DFT results

| Formula | Symmetry | System | Method | Remark | Result | expt. |
|---|---|---|---|---|---|---|
| Cd4Zn4S5Te3 | P3m1 | neutral Zn vacancy (next to 4 Te), 48-atom cell | vdW-DF2 | doubtful: the moment doesn't fit the electron count, so bands are partly filled on this k-mesh | computed gap between filled and empty levels 0.000 eV | - |
| Hf-Mn-Ga compound Hf2Mn3Ga | P63/mmc | Al_Ga center, 1 in 6 | HSE06 | doubtful: it includes the strain energy of another functional's geometry | substitution energy 0.1 eV | - |
| Rb2NiS2 | Immm | As substituting for S, 6.25% As | r2SCAN | - | net spin moment of the cell 1 μB; largest spin moment on one atom 0.322 μB | - |
| V-Sn compound V5Sn | Cmmm | - | TM | - | density of states within about 0.4 eV of the Fermi level 0.959 states/eV per atom | - |
| scandium rhodium silicide ScRhSi3 | Cmmm | (100) slab, 7.8 Å film | r2SCAN | - | mean distance to the nearest neighbour 2.439 Å; distance between the film's outermost nuclei 6.204 Å; shortest distance between two atoms 2.267 Å | - |
| silver copper fluoride AgCu4F8 | C2/m | - | r2SCAN | - | largest spin moment on one atom 0.625 μB | - |
| NaCu2H2Se2O10 | C2/m | - | PBEsol+U | - | largest spin moment on one atom 0.420 μB | - |
| K5PdO2I | P4/mmm | Ca substituting for K (14-fold site), 1 in 20 | HSE06 | - | computed widest gap near the Fermi level 1.458 eV; computed gap between filled and empty levels 0.000 eV | - |
| MgSO4(100) surface | I-4 | 10.4 Å film | HSEsol | - | electron affinity 2.8 eV | - |
| Ta-W-Mo compound TaW2Mo | F-43m | (110) slab, 9.0 Å film | r2SCAN | - | work function 4.7 eV | - |
| hafnium zirconium titanium sulfide Hf2ZrTi2S10 | P3m1 | Br_S center (site 8 of 10), 1 in 30 | r2SCAN+rVV10 | - | substitution energy 0.4 eV | - |
| Ni-Cu-Al compound Ni2Cu3Al3 | P-62m | (10-10) slab, 16.8 Å film | HSEsol | - | work function 4.6 eV | - |
| ZrGe2Si3N8 | Cc | Ge_i (q = 0) center, 28-atom cell, from the pure elements | r2SCAN+D3(BJ)-ATM | - | formation energy 3.5 eV | - |
| radium scandium platinum oxide Ra2ScPtO6 | Fm-3m | - | LDA | - | density of states within about 0.4 eV of the Fermi level 0.545 states/eV per atom | - |
| Ag-Sn compound Ag3Sn | Imm2 | - | HSE06 | - | density of states within about 0.2 eV of the Fermi level 0.245 states/eV per atom; mean Fermi velocity 11.41 10⁵ m/s | - |
| yttrium nickel fluoride Y2NiF8 | C2/m | (110) slab, 5.5 Å film | HSE03 | - | largest spin moment on one atom 1.787 μB | - |
| Nb-Pd compound Nb3Pd2 | I4/mmm | - | MS-B86bl | doubtful: it includes the strain energy of another functional's geometry | formation energy -0.3 eV/atom | - |
| full-Heusler Co2FeSi | - | Bi_Fe center, 12.5% Bi | PBEsol | - | lattice constant a 5.638 Å; mean distance from the doped site to its 8 nearest neighbours 2.545 Å; change in volume per atom 3.949 % | - |
| Na3Bi | P-3c1 | - | SevenNet-0 (machine-learned potential) | - | formation energy -0.4 eV/atom | Na3Bi (P63/mmc): formation enthalpy = -180 kJ/mol (powder, experimental enthalpy quoted from thermochemical tables) |
| Fe-Al-Sn compound Fe6AlSn | P4/mmm | V_Sn (q = 0) center, 32-atom cell | PBEsol+DMFT | - | largest lasting moment of a d shell in the paramagnet 2.266 μB; largest instantaneous moment of a d shell 2.580 μB | - |
| Mn-Fe compound MnFe4 | Fmmm | - | rMS-RPBEl | - | density of states within about 0.2 eV of the Fermi level 0.796 states/eV per atom; spin polarisation near the Fermi level 36.73 %; largest spin moment on one atom 2.270 μB | - |
| NbMo3S4Se4 | P-6m2 | - | vdW-DF2 | - | density of states within about 0.4 eV of the Fermi level 0.246 states/eV per atom; shear modulus (Hill average) 21.88 GPa; Young's modulus (Hill average) 55.96 GPa; elastic constant C11 146.3 GPa; elastic constant C12 46.20 GPa; elastic constant C13 9.46 GPa | - |
| V-Cr compound VCr6 | C2/m | - | BEEF-vdW | - | density of states within about 0.4 eV of the Fermi level 0.686 states/eV per atom | - |
| Y-Mn-Au compound YMnAu4 | P4/mmm | (110) slab, 10.0 Å film | MACE-MPA-0 (machine-learned potential) | - | surface energy 0.7 J/m2 | - |